DFT results

| compound | space group | case | method | remark | result | experimental value |
|---|---|---|---|---|---|---|
| BrCdPZn | Cm, No. 8 | lattice parameters set to FeZnPBr values | DFT-LDA | - | D(E) averaged from about 0.4 eV below to about 0.4 eV above E$_F$ 0.162 states/eV per atom | - |
| Sc2TeSe | P3m1 | +1.6% biaxial strain in the (0001) plane, other dimensions held | vdW-DF2 | doubtful: the average over energy may be far from the value at the Fermi level itself, and can even change the other way | D(E) averaged from about 0.4 eV below to about 0.4 eV above E$_F$ 0.625 states/eV per atom | - |
| Fe3C | Pnma | +1.5% biaxial strain in the (100) plane | DFT-LDA | - | D(E) averaged from about 0.4 eV below to about 0.4 eV above E$_F$ 0.820 states/eV per atom; DOS spin polarization near E$_F$ -16.56 %; highest spin moment of any atom 1.962 μ_B | - |
| S$_4$Se$_4$Sn$_3$Ti | C2/m, No. 12 | - | DFT (PBEsol) | - | D(E) averaged from about 0.4 eV below to about 0.4 eV above E$_F$ 0.289 states/eV per atom | - |
| Ag$_3$Al$_4$Cu$_3$La$_2$ | Amm2, No. 38 | uniaxial strain ε = +0.8% along [010] | DFT (PBE) | - | D(E) averaged from about 0.4 eV below to about 0.4 eV above E$_F$ 0.458 states/eV per atom; strain energy E$_s$ 0.403 meV atom⁻¹; σ (uniaxial, tension positive) 0.790 GPa | - |
| spinel Co$_2$NiS$_4$ | - | - | DFT (PBE) | - | D(E) averaged from about 0.4 eV below to about 0.4 eV above E$_F$ 0.526 states/eV per atom | - |
| Se | Pmma, No. 51 | - | PBE+D3(BJ) | - | D(E) averaged from about 0.4 eV below to about 0.4 eV above E$_F$ 0.505 states/eV per atom | - |
| LiCo6In3Sb3 | P-6m2 | - | DFT (PBEsol) | - | D(E) averaged from about 0.4 eV below to about 0.4 eV above E$_F$ 0.840 states/eV per atom | - |
| ordered TiSi$_{0.5}$Ge$_{1.5}$ | C222, No. 21 | ε$_{biax}$ = -1% in the (001) plane | DFT (PBEsol) | doubtful: the average over energy may be far from the value at the Fermi level itself, and can even change the other way | D(E) averaged from about 0.4 eV below to about 0.4 eV above E$_F$ 0.358 states/eV per atom | - |
| C$_2$Ge$_4$Si$_3$Sn$_3$ | Pmm2, No. 25 | ε$_{biax}$ = -1% in the (100) plane | DFT (PBEsol) | - | D(E) averaged from about 0.4 eV below to about 0.4 eV above E$_F$ 0.141 states/eV per atom; strain energy E$_s$ 1.076 meV atom⁻¹; mean in-plane normal stress in the tension-positive convention -0.921 GPa | - |
| Ge$_3$W$_5$ | I4/mcm, No. 140 | - | r2SCAN+rVV10 | doubtful: the average over energy may be far from the value at the Fermi level itself, and can even change the other way | D(E) averaged from about 0.4 eV below to about 0.4 eV above E$_F$ 0.581 states/eV per atom | - |
| CuInO | Cmme, No. 67 | under 15 GPa pressure | DFT (PBEsol) | - | D(E) averaged from about 0.4 eV below to about 0.4 eV above E$_F$ 0.240 states/eV per atom | - |
| RuPtCu2Al8 | C222 | -2.25% biaxial strain in the (001) plane, other dimensions held | r2SCAN meta-GGA | - | D(E) averaged from about 0.4 eV below to about 0.4 eV above E$_F$ 0.373 states/eV per atom; strain energy E$_s$ 15.16 meV atom⁻¹; mean in-plane normal stress in the tension-positive convention -7.596 GPa | - |
| NbO$_8$V$_3$ | Cmmm, No. 65 | applied [001]–[010] shear of +1.12% | DFT (PBE) | - | D(E) averaged from about 0.4 eV below to about 0.4 eV above E$_F$ 0.436 states/eV per atom; DOS spin polarization near E$_F$ 84.61 %; highest spin moment of any atom 1.283 μ_B | - |
| WS3 | P6/mmm | - | DFT (PBE) | - | D(E) averaged from about 0.4 eV below to about 0.4 eV above E$_F$ 0.538 states/eV per atom; Voigt–Reuss–Hill shear modulus 41.94 GPa; modulus of elasticity (Hill average) 106.0 GPa; elastic constant C$_{11}$ 156.5 GPa; elastic constant C$_{12}$ 36.90 GPa; elastic constant C$_{13}$ 21.20 GPa | - |
| TaNb2CN2 | C2/m | - | DFT (PBE) | - | D(E) averaged from about 0.4 eV below to about 0.4 eV above E$_F$ 0.430 states/eV per atom | - |
| Hf$_5$N$_5$O$_2$ | C2/m, No. 12 | ε$_{biax}$ = +1.6% in the (001) plane | DFT (PBE) | - | D(E) averaged from about 0.4 eV below to about 0.4 eV above E$_F$ 0.117 states/eV per atom; strain energy E$_s$ 9.489 meV atom⁻¹; mean in-plane normal stress in the tension-positive convention 8.107 GPa | - |
| FeZn13 | C2/m | - | DFT (PBEsol) | - | D(E) averaged from about 0.4 eV below to about 0.4 eV above E$_F$ 0.282 states/eV per atom | - |
| HfWTi2O8 | Cmmm | -3% uniaxial strain along [100] | DFT (PBEsol) | - | D(E) averaged from about 0.4 eV below to about 0.4 eV above E$_F$ 0.496 states/eV per atom; DOS spin polarization near E$_F$ 22.35 %; highest spin moment of any atom 0.315 μ_B | - |
| CuAl2-type CrSb$_2$ | I4/mcm, No. 140 | ferromagnetic | MS2 | - | D(E) averaged from about 0.4 eV below to about 0.4 eV above E$_F$ 0.658 states/eV per atom; DOS spin polarization near E$_F$ 11.13 %; highest spin moment of any atom 2.877 μ_B | CrSb2 (marcasite, Pnnm): ordered moment 1.94 μB (for Cr, neutron diffraction) |
| Ag$_2$H$_8$SnZn | P3m1, No. 156 | - | DFT (PBE) | - | D(E) averaged from about 0.4 eV below to about 0.4 eV above E$_F$ 0.103 states/eV per atom | - |
| Si$_2$TiV | Pmm2, No. 25 | ε$_{biax}$ = +1.2% in the (010) plane | DFT (PBEsol) | - | D(E) averaged from about 0.4 eV below to about 0.4 eV above E$_F$ 0.708 states/eV per atom | - |
| STaTe | F-43m, No. 216 | lattice parameters set to ReSTe values | DFT (PBE) | doubtful: the average over energy may be far from the value at the Fermi level itself, and can even change the other way | D(E) averaged from about 0.4 eV below to about 0.4 eV above E$_F$ 0.655 states/eV per atom | - |
| N$_3$Nb$_2$Ta | C2/m, No. 12 | - | DFT (PBE) | - | D(E) averaged from about 0.4 eV below to about 0.4 eV above E$_F$ 0.413 states/eV per atom | - |
| MoO$_8$V$_2$W | P-6m2, No. 187 | - | LDA+U | - | D(E) averaged from about 0.4 eV below to about 0.4 eV above E$_F$ 0.080 states/eV per atom; DOS spin polarization near E$_F$ 44.85 %; highest spin moment of any atom 1.094 μ_B | - |
| Bi$_2$Y | Cmce, No. 64 | lattice parameters set to LaBi$_2$ values | DFT (PBEsol) | - | D(E) averaged from about 0.4 eV below to about 0.4 eV above E$_F$ 0.471 states/eV per atom | - |
| C$_2$GePb$_3$ | P3m1, No. 156 | - | DFT-LDA | - | D(E) averaged from about 0.4 eV below to about 0.4 eV above E$_F$ 0.239 states/eV per atom | - |
| Ru4PtCu4Al3 | Cm | +2% biaxial strain in the (001) plane, other dimensions held | DFT (PBE) | - | D(E) averaged from about 0.4 eV below to about 0.4 eV above E$_F$ 0.843 states/eV per atom; DOS spin polarization near E$_F$ -3.44 %; highest spin moment of any atom 0.333 μ_B; strain energy E$_s$ 12.41 meV atom⁻¹; mean in-plane normal stress in the tension-positive convention 6.924 GPa | - |
| CCrNTi | Pmmm, No. 47 | - | DFT (PBE) | - | D(E) averaged from about 0.4 eV below to about 0.4 eV above E$_F$ 0.210 states/eV per atom; highest spin moment of any atom 2.242 μ_B | - |
| CSi$_3$Y$_5$ | P6$_3$/mcm, No. 193 | uniaxial ε_[1-100] = +3.6%, ε$_⊥$ = 0 | r2SCAN meta-GGA | doubtful: the average over energy may be far from the value at the Fermi level itself, and can even change the other way | D(E) averaged from about 0.4 eV below to about 0.4 eV above E$_F$ 0.505 states/eV per atom | - |
| Bi$_2$LaLiO$_7$ | I-4m2, No. 119 | lattice parameters set to LiLaNb$_2$O$_7$ values | DFT-LDA | doubtful | D(E) averaged from about 0.4 eV below to about 0.4 eV above E$_F$ 0.085 states/eV per atom | - |
| Ba$_2$Ge$_4$Ni$_5$ | C2/m, No. 12 | +1.6% equibiaxial strain in (010), other strain components zero | r2SCAN meta-GGA | - | D(E) averaged from about 0.4 eV below to about 0.4 eV above E$_F$ 0.564 states/eV per atom; strain energy E$_s$ 4.862 meV atom⁻¹; mean in-plane normal stress in the tension-positive convention 2.538 GPa | - |